DFT results

r2SCAN meta-GGA gives Sc3CuAl3Ge2 [P-62m] a mean atomic volume of 17 Å³ per atom. r2SCAN meta-GGA predicts that AgHfY [#11] has a mean atomic volume of 23 Å³ per atom. r2SCAN meta-GGA gives Al2As3In3P2 [#44] a mean atomic volume of 25 Å³ per atom. MACE-MPA-0 (machine-learned potential) predicts that ScCdAu4 [F-43m] has a mean atomic volume of 20 Å³ per atom. vdW-DF3-opt2 gives Ag5Sn [#155] a mean atomic volume of 18 Å³ per atom. HSE06 hybrid DFT predicts that Ge3SSeTe [#8] has a mean atomic volume of 24 Å³ per atom. DFT-LDA predicts that MgN4Sc2Sn [#121] has a mean atomic volume of 14 Å³ per atom. r2SCAN+D3(BJ) gives HfMoS3Te [P3m1] (at 4 GPa) a mean atomic volume of 20 Å³ per atom. SCAN+rVV10 predicts that Al5PdY3 [#189] has a mean atomic volume of 20 Å³ per atom. GGA-PBEsol predicts that Zn2Sn2AsSb3 [C2] has a mean atomic volume of 29 Å³ per atom. r2SCAN meta-GGA predicts that L12 Co3Nb [#221] has a mean atomic volume of 12 Å³ per atom. HSE06 hybrid DFT predicts that Ru4Si3Zr [#123] has a mean atomic volume of 13 Å³ per atom. DFT-LDA predicts that MgHfGa2 [P4/mmm] has a mean atomic volume of 17 Å³ per atom. GGA-PBEsol predicts that CsKCd2As2 [P4mm] has a mean atomic volume of 29 Å³ per atom. r2SCAN meta-GGA predicts that Cd2HgMgTe4 [#111] (at 3 GPa) has a mean atomic volume of 33 Å³ per atom. r2SCAN+D4 gives NaAlS2 [R-3m] a mean atomic volume of 21 Å³ per atom. GGA-PBEsol gives Cu3Ti2 [#12] a mean atomic volume of 13 Å³ per atom. Measurements on Cu3Ti2 (I4/mmm) find a volume of 13.77 Å³/atom (diffraction). optB88-vdW gives PoSc [#194] a mean atomic volume of 29 Å³ per atom. When PoSc (P63/mmc) is measured, the volume is 26.50 Å³/atom (diffraction). SG4 gives PtRuZnZr [#47] a mean atomic volume of 15 Å³ per atom. r2SCAN meta-GGA gives BaGe2PdSi [#107] a mean atomic volume of 21 Å³ per atom. HSE06 hybrid DFT predicts that PdPtF6 [R-3] (+1% uniaxial strain along [0001]) (remark: doubtful: it relaxed to a cell whose proportions differ from the given one's by over 8%) has a mean atomic volume of 15 Å³ per atom. When unstrained PdPtF6 (R-3) is measured, the volume is 13.11 Å³/atom (diffraction). EAM (force field) gives Pd4Pt4Zr [#8] a mean atomic volume of 16 Å³ per atom. HSE06 hybrid DFT predicts that Te3Y4 [#166] has a mean atomic volume of 30 Å³ per atom. MACE-MPA-0 (machine-learned potential) gives MgRh2Y2 [#71] (at 3 GPa) a mean atomic volume of 21 Å³ per atom. SG4 gives AlAsInP [#115] a mean atomic volume of 24 Å³ per atom. PET-MAD-S 1.6 (machine-learned potential) predicts that InMg2 [#139] has a mean atomic volume of 23 Å³ per atom. MACE-MPA-0 (machine-learned potential) gives Mg2O5Te [#63] a mean atomic volume of 13 Å³ per atom. r2SCAN meta-GGA gives S2SeZn3 [#157] a mean atomic volume of 21 Å³ per atom. rigid-ion Morse (force field) gives MgZnO2 [P3m1] a mean atomic volume of 12 Å³ per atom. PET-MAD-S 1.6 (machine-learned potential) gives Br6CdCsSc [#149] a mean atomic volume of 39 Å³ per atom. r2SCAN meta-GGA predicts that Mo3Nb5 [#123] has a mean atomic volume of 17 Å³ per atom. HSE06 hybrid DFT gives AsCu3S4 [#215] (+3% biaxial strain in the (111) plane) a mean atomic volume of 19 Å³ per atom. As measured, unstrained AsCu3S4 (Pmn21) has a volume of 18.27 Å³/atom (diffraction).